Calculated properties

crystal & symmetry & system & method & remark & highest optical phonon frequency at Γ [1/cm] & experiment \\
\hline
YVO4 & I41/amd & +3% shear strain between [001] and [100] & r²SCAN & without LO-TO splitting & 916 & unstrained YVO4 (I41/amd): highest zone-centre phonon = 891.1 cm⁻¹ (Raman) \\